Calculated properties

trigonal InTe2 (P-3m1) by r²SCAN+rVV10 => density 6.81 g/cm³, energy above competing phases 118 meV/atom, cohesive energy 2.79 eV/atom, states at Fermi level 0.54 per eV per atom
tetragonal Mo2B (I4/m) by isotropic Eliashberg theory in PBEsol => superconducting temperature by isotropic Eliashberg theory 9.4 K [observed: Mo2B (I4/mcm): superconducting temperature = 4.74 K]
triclinic PbSnC4N2H16I4Br2 (P1) by optB86b-vdW => volume 16.8 Å³ per atom
Y2TeO6 (P321) by r²SCAN => calculated band gap 4.06 eV
cubic FeCo3Si8 (Pm-3m) by r²SCAN => volume 12.6 Å³ per atom
cubic PbPtS (P213) by r²SCAN+rVV10 => shear modulus 56 GPa, Young's modulus 145 GPa
trigonal Li3Sr2NbP4 (P-3m1) by HSE => net moment 0.00 μB per atom
cubic NiGe3 (Im-3) by GGA-PBEsol => energy of formation -0.03 eV per atom
Bi2Rh2O7 (Fd-3m) by r²SCAN (remark: the magnetic order is undecided) => largest atomic moment 0.07 μB, magnetisation 0.03 T, size of the spin polarisation at Fermi level 9 %, lead of parallel spins over the best other order 1 meV per magnetic atom
monoclinic Ba4SrFeW2O12 (C2/m) by r²SCAN+U => shear modulus 50 GPa, Young's modulus 130 GPa
rhombohedral ordered ZnIn1.5Ga0.5O4 (R-3m) by HSE => volume 12.1 Å³ per atom
monazite-type SrCrO4 by HSE => calculated least direct gap 4.31 eV, calculated band gap with spin-orbit coupling 4.28 eV [observed: band gap = 2.44 eV (powder, UV-visible diffuse reflectance)]
orthorhombic PbNb2O6 (Pbcn) by GGA-PBEsol => volume 13.5 Å³ per atom [observed: PbNb2O6 (R3m): volume = 13.62 Å³/atom (diffraction)]
tetragonal ordered Ba2.5Sr0.5TeO6 (I41/a), temperature: 300 by Boltzmann equation in r²SCAN+rVV10 => mean lattice thermal conductivity at 300 K by the Boltzmann equation in r2SCAN 0.71 W/(m K), lattice thermal conductivity in its worst direction at 300 K by the Boltzmann equation in r2SCAN 0.62 W/(m K), ratio of the best direction's lattice thermal conductivity to the worst's at 300 K by the Boltzmann equation in r2SCAN 1.23, mean width of the phonons, as a share of their frequency, in r2SCAN with dispersion forces at 300 K 4.8 %, share of the lattice thermal conductivity that is tunnelling between modes in r2SCAN with dispersion forces at 300 K 63 %
monoclinic CaNi2O4 (P21/m) by r²SCAN => largest atomic moment 0.77 μB, magnetisation 0.00 T, lead of parallel spins over the best other order -82 meV per magnetic atom
cubic Ba2MgWO6 (Fm-3m), temperature: 300 by Boltzmann equation in PET-MAD, on a structure that the potential relaxed and DFT didn't => mean lattice thermal conductivity at 300 K by the Boltzmann equation in a learned potential 8.37 W/(m K), lattice thermal conductivity in its best direction at 300 K by the Boltzmann equation in a learned potential 8.37 W/(m K), lattice thermal conductivity in its worst direction at 300 K by the Boltzmann equation in a learned potential 8.37 W/(m K), ratio of the best direction's lattice thermal conductivity to the worst's at 300 K by the Boltzmann equation in a learned potential 1.00, mean lattice thermal conductivity with one isotope of each element at 300 K by the Boltzmann equation in a learned potential 8.48 W/(m K), mean width of the phonons, as a share of their frequency, at 300 K by the Boltzmann equation in a learned potential 1.40 %